Simulation summary

compound  space group  case  theory  remark  result  measured
magnesium dititanate  Pmmn  -  PET-MAD-S 1.6 (machine-learned potential)  -  average volume per atom 11.9 Å3/atom  MgTi2O5 (Cmcm): volume 11.37 Å³/atom (diffraction)
Sr2Pb2Ge2Sb3As  Cm  -  B3LYP  doubtful  theoretical E_g 0.79 eV  -
AgInSSe  I212121  -  HSE06  -  theoretical direct gap E_g,dir 1.217 eV  -
W4Nb3Mo  Cm  +1.5% biaxial strain in the (001) plane  PBEsol  without LO-TO splitting  highest-frequency Γ mode without LO–TO splitting 270 cm-1  -
titanium monoselenide  P6_3/mmc  -  PET-OMAD-S (machine-learned potential)  without LO-TO splitting  highest-frequency Γ mode without LO–TO splitting 284 cm-1  -
RuPd2Al3  P4/mmm  -  PBEsol  -  density of states within about 0.4 eV of the Fermi energy 0.306 states/eV per atom; maximum phonon frequency at Γ (simulation cell) 396.1 cm-1  -
GaAlSeS  P3m1  -  optB88-vdW  -  average volume per atom 23.6 Å3/atom  -
Ag2Al2SSe3  C2  -  LDA  -  softest optical mode frequency at q = 0 (negative if unstable) 35.28 cm-1  -
LaAg3Al2  P6/mmm  -  r2SCAN  -  density of states within about 0.4 eV of the Fermi energy 0.517 states/eV per atom  -
InGa2PAs2  Imm2  -  PET-OMAD-S (machine-learned potential)  -  average κ_L at 300 K 18.94 W/m·K; mean phonon thermal conductivity κ_ph at 300 K, excluding phonon-isotope scattering 19.10 W/m·K  -
Be2Mg2OTe3  P-4m2  -  LDA  -  effective mass of electrons 0.29 m_0  -
In4PTe3  Pm-3m  -  r2SCAN  -  density of states within about 0.4 eV of the Fermi energy 0.317 states/eV per atom  -
Ca3AsBrCl2  P4/mmm  fixed Ca3SbBrCl2 cell  DD-r²SCANH  -  theoretical direct gap E_g,dir 3.689 eV  -
KNaH4N2  Pm  -  PBEsol+D3(BJ)  -  theoretical E_g 1.79 eV  -
BeZn3STe3  R3m  -  optB88-vdW  -  effective mass of electrons 0.14 m_0  -
Sr2CuO2Br  R-3m  -  HSE06  -  theoretical E_g 4.19 eV  -